## Al4CoNi2 (R-3m, No. 166)
DFT (PBEsol) results
formation energy from the elements: -0.2 eV/atom

## WGe2 (tungsten digermanide) (I4/mmm, No. 139)
PBEsol+D3(BJ)+SOC results
N(E) within ~0.2 eV of E_F: 0.283 states/eV per atom
average v_F: 4.410 10⁵ m/s

## AlPdF6 (C2/m, No. 12)
DFT (PBEsol) results
remark: doubtful: the average over energy may be far from the value at the Fermi level itself, and can even change the other way
N(E) within ~0.2 eV of E_F: 0.741 states/eV per atom

## Ba2SH2 (I4/mmm, No. 139)
DFT (PBEsol) results
formation energy from the elements: -1.1 eV/atom

## ReTi2SSe5 (Cm, No. 8), on the lattice of Mo2ReSSe5
r2SCAN+D3(BJ) results
average nearest-neighbor distance: 2.443 angstrom
average distance from the Ti site to its 6 nearest neighbors: 2.509 angstrom

## PbPd7P2 (I4/mmm, No. 139), -2.4% biaxial strain in the (001) plane
WC results
remark: doubtful
N(E) within ~0.2 eV of E_F: 0.410 states/eV per atom

## MoHf2S6 (R-3, No. 148), at 2 GPa
DFT-LDA results
total magnetic moment per atom: 0.1 Bohr magnetons per atom

## V2Se3 (C2/m, No. 12), -0.8% uniaxial strain along [010]
r2SCAN+D3(BJ) results
volume: 19 Å³ per atom

## NiCo3Rh8Mo4 (Cm, No. 8), +2% biaxial strain in the (010) plane, other dimensions held
DFT (r2SCAN) results
N(E) within ~0.4 eV of E_F: 0.736 states/eV per atom
spin polarization ratio near the Fermi energy: -2.07 %
largest single-site spin moment (m_max): 1.772 μ_B

## Sc2BeSiN4 (I-42m, No. 121), on the lattice of BeAl2SiN4
hybrid DFT (HSE06) results
calculated direct band gap: 3.572 eV
elastic constant C11: 349.3 GPa
elastic constant C12: 320.8 GPa
elastic constant C13: 324.1 GPa
elastic constant C33: 382.2 GPa
elastic constant C44: -62.84 GPa

## LiCa (Pm-3m, No. 221)
DFT (PBEsol) results
elastic constant C44: 12.69 GPa
ν_VRH: 0.276
longitudinal sound velocity v_l (polycrystalline): 4.775 km/s
v_t (polycrystal): 2.658 km/s
Debye characteristic temperature from elastic data: 281.9 K

## Ni5CoSi3 (Amm2, No. 38)
DFT (PBEsol) results
formation energy from the elements: -0.6 eV/atom

## MoW5Nb (Fmm2, No. 42), -1% biaxial strain in the (010) plane
PET-OMat-S (machine-learned potential) results
volume: 16 Å³ per atom

## Ni4InCo (Pm, No. 6)
hybrid DFT (HSE06) results
N(E) within ~0.2 eV of E_F: 0.265 states/eV per atom
spin polarization ratio near the Fermi energy: -6.39 %
largest single-site spin moment (m_max): 2.136 μ_B

## ordered ZnS0.5Se0.5 (P3m1, No. 156)
DFT (PBEsol) results
formation energy from the elements: -0.7 eV/atom

## Mn2YbGe2 (I4/mmm, No. 139)
DFT (PBEsol) results
remark: not the ground state
unit-cell parameter a: 3.883 angstrom
c: 10.69 angstrom
D_calc: 8.825 g cm⁻³
average nearest-neighbor distance: 2.514 angstrom
experiment: a = 4.043, c = 10.941 Å (diffraction)

## NiFe7 (I4/mmm, No. 139)
DFT-LDA results
N(E) within ~0.2 eV of E_F: 1.338 states/eV per atom
spin polarization ratio near the Fermi energy: -6.59 %
largest single-site spin moment (m_max): 2.185 μ_B
spin-orbit-induced magnetic anisotropy energy (positive for an easy axis): -0.010 meV per atom
magnetocrystalline anisotropy energy density (positive for an easy axis): -0.160 MJ/m³
orbital moment m_orb of the most strongly magnetic element: 0.034 μ_B

## InCaNO (Pca21, No. 29)
DFT (r2SCAN) results
calculated direct band gap: 1.370 eV

## Sr2HfTiO6 (Fm-3m), at 10 GPa
TASK results
CBM effective mass: 0.69 m₀

## RuMoSi (P-6m2, No. 187)
OFR2 results
N(E) within ~0.2 eV of E_F: 0.363 states/eV per atom
average v_F: 5.341 10⁵ m/s

## Sn3Cu7Au2 (P3m1, No. 156)
SevenNet-0 (machine-learned potential) results
volume: 17 Å³ per atom

## SnHf2GeO8 (I-4m2, No. 119), +0.75% shear strain between [110] and [001]
DFT (r2SCAN) results
strain energy E_s: 0.174 meV per atom
shear stress σ_s: 0.515 GPa

## C18H12N4 (P-1, No. 2)
DFT-LDA results
remark: doubtful: it includes the strain energy of another functional's geometry
formation energy from the elements: 0.1 eV/atom

## dolomite (MgCaC2O6), +1.6% uniaxial strain along [11-20], other dimensions held
GW (G0W0 from r2SCAN) results
calculated direct band gap: 9.310 eV